DFT results

r²SCAN gives K2Co3Se4 (Ibam) a largest site-resolved magnetic moment of 2.23 Bohr magnetons, a magnetisation μ0M of 0.00 T and an energy advantage of parallel spin alignment over the best alternative arrangement of -147.4 meV per magnetic atom.
r²SCAN predicts that Ti3O (P-31m) has a computed band gap of 0.0 eV.
HSE gives Ba2AsI (R-3m) a net magnetic moment μ of 0.0 μB per atom.
GGA-PBE gives SmCo3B2 (P6/mmm) (no spin) a shear modulus μ of 116 GPa and an elastic modulus of 292 GPa.
r²SCAN gives CmHfTaO6 (P-1) a formation energy from the elements of -3.5 eV per atom.
r²SCAN predicts that EuYbAs (R3m) has a D_calc of 6.55 g/cm3, a decomposition energy ΔEd (compound minus competing phases) of 167 meV atom⁻¹, a cohesion energy of 3.37 eV per atom and a N(EF) of 1.43 per eV per atom.
r²SCAN predicts that BeO (Pm-3n) has a D_calc of 2.49 g/cm3, a decomposition energy ΔEd (compound minus competing phases) of 114 meV atom⁻¹ and a cohesion energy of 6.18 eV per atom. In the lab, BeO (P63mc) shows a density of 2.9 g/cm³ (discontinuous fibre) and a cohesive energy of 1183.1 kJ/mol (298 K, enthalpy of atomisation at 298.15 K).
r2SCAN with independent particles and HSE06's gap, at 589 nm predicts that Ba2CdO2S (R3m) (gap: HSE06, wavelength: 589, thickness: 500) has an index of refraction at 589 nm of 2.14 and an optical birefringence at 589 nm of 0.110.
r²SCAN gives NiAuSn2 (P-3m1) a formation energy from the elements of -0.2 eV per atom.
r²SCAN gives CaCu5-type LaCo5 an atomic volume of 15 Å^3/atom. Experiment gives it a volume of 14.96 Å³/atom (diffraction).
r²SCAN predicts that K2CuF5 (Pnma) has a largest site-resolved magnetic moment of 1.15 Bohr magnetons, a magnetisation μ0M of 0.00 T and an energy advantage of parallel spin alignment over the best alternative arrangement of -99 meV per magnetic atom.
r²SCAN predicts that CaO2 (Cmce) has an atomic volume of 13 Å^3/atom.
PBE0 gives calcite-type BaCO3 a net magnetic moment μ of 0.0 μB per atom.
GGA-PBE predicts that Be7B3O7N3 (Pmm2) has a bulk modulus B of 249 GPa.
r²SCAN predicts that CaEuSi2O6 (Fm-3m) has a computed band gap of 0.0 eV.
r2SCAN+U+V predicts that WMoF6 (P4/mmm) (element: Mo) has an average U value from linear response theory with r²SCAN of 4.40 eV and a r2SCAN linear-response inter-site V averaged over the ligands of 1.70 eV.
r2SCAN+U gives VO (R-3m) a formation energy from the elements of -2.1 eV per atom. Experimentally, VO (face-centred cubic, Fm-3m) has a formation enthalpy of -431.8 kJ/mol (298 K).
r2SCAN+U+rVV10 gives MnBr (C2/m) a largest site-resolved magnetic moment of 4.50 Bohr magnetons, a magnetisation μ0M of 0.00 T and an energy advantage of parallel spin alignment over the best alternative arrangement of -188 meV per magnetic atom.
r2SCAN+U predicts that CrVBr6 (Fdd2) has a D_calc of 4.28 g/cm3 and a decomposition energy ΔEd (compound minus competing phases) of 7 meV atom⁻¹.
r²SCAN predicts that CaRh2B (P6222) has a D_calc of 6.91 g/cm3, a decomposition energy ΔEd (compound minus competing phases) of 124 meV atom⁻¹, a cohesion energy of 5.28 eV per atom and a N(EF) of 0.40 per eV per atom.
optB86b-vdW gives Pa2Cu (R-3m) a net magnetic moment μ of 0.0 μB per atom.
HSE predicts that LiBi3O4I2 (Amm2) has a computed band gap of 2.7 eV.
r²SCAN predicts that Y4MnFe3O12 (P-1) has a largest site-resolved magnetic moment of 3.80 Bohr magnetons, a magnetisation μ0M of 0.05 T and an energy advantage of parallel spin alignment over the best alternative arrangement of -201 meV per magnetic atom.
r2SCANh predicts that rhombohedral NaN3 has a net magnetic moment μ of 0.0 μB per atom.
PBE against the same structure predicts that Na2CrO4 (Fd-3m) (compare: structure) has a PBE energy relative to the lower-energy structure reported in the trial of 46 meV atom⁻¹.
GGA-PBEsol gives scheelite-type BaWO4 (I41/a) a direction-averaged CLTE (PBEsol, full QHA, T = 300 K) of 13.2 ×10⁻⁶ K⁻¹ and a proportion of the positive thermal expansion contribution cancelled by negative-Grüneisen phonons at 300 K in PBEsol of 2 %. In the lab, BaWO4 (I41/a) shows a linear thermal expansion coefficient of 5.1 10⁻⁶/K (single crystal, in the basal plane, 298.15 to 573.15 K).
r²SCAN predicts that Pr2BeMnO6 (R-3) has a formation energy from the elements of -3.0 eV per atom.
r²SCAN predicts that La3Cu4Sn4 (Immm) has a centroid of the occupied copper d states of -2.77 eV.
r²SCAN gives TiRu7B (Pmma) (no spin) a computed band gap of 0.0 eV.
HSE predicts that beta-Mg3As2 (P-3m1) has an atomic volume of 21 Å^3/atom. As measured, Mg3As2 (Pn-3m) has a volume of 22.70 Å³/atom (diffraction).
HSE gives TlPbLuF6 (P-6) a computed band gap of 3.9 eV.
r²SCAN predicts that LuScFe3Co (P63mc) has a computed band gap of 0.0 eV.